| Compound | Symmetry | Case | Theory | Result | lab value |
|---|---|---|---|---|---|
| MoGe2 | Pnma | - | PBE | lattice constant a 6.398 Å; lattice constant b 3.475 Å; lattice constant c 8.635 Å | a = 6.343, b = 3.451, c = 8.582 Å (diffraction, on the paper's own axes) |
| ZnMg4O5 | #166 | substitutional fluorine impurity at the oxygen site (F_O) (site 3 of 3), sublattice concentration 1/20 | PBE | lattice constant a 3.034 Å; lattice constant c 37.39 Å; mean distance from the doped site to its 6 nearest neighbours 2.270 Å; change in volume per atom 2.118 % | - |
| SnSi5Ge6 | #25 | - | PBEsol | lattice constant a 3.992 Å; lattice constant b 12.00 Å; lattice constant c 5.627 Å | - |
| AgInPt3O8 | R3m | - | PBEsol | lattice constant a 6.181 Å; lattice constant c 14.99 Å | - |
| t-tellurium | - | substitutional bismuth impurity (Bi_Te), 1-in-27 doping, with +1% equibiaxial strain parallel to (0001) | PBE+D3(BJ) | lattice constant a 4.353 Å | - |
| Ni2Fe3 | #123 | substitutional cobalt impurity at the nickel site (Co_Ni) (site 2 of 2), 25% Co-doped | PBE | lattice constant a 2.503 Å; lattice constant c 18.24 Å; mean distance from the doped site to its 12 nearest neighbours 2.516 Å; change in volume per atom 0.125 % | - |
| LuSi2NbO8 | #119 | substitutional indium impurity at the silicon site (In_Si) (site 1 of 2), sublattice concentration 1/8 | PBE | lattice constant a 6.684 Å; lattice constant c 6.124 Å; mean distance from the doped site to its 4 nearest neighbours 2.001 Å; change in volume per atom 3.332 % | - |
| Ti2MoCN2 | P-6m2 | S substituting for N, 1 in 8 | PBEsol | lattice constant a 2.917 Å; lattice constant c 8.399 Å; mean distance from the doped site to its 6 nearest neighbours 2.307 Å; change in volume per atom 4.037 % | - |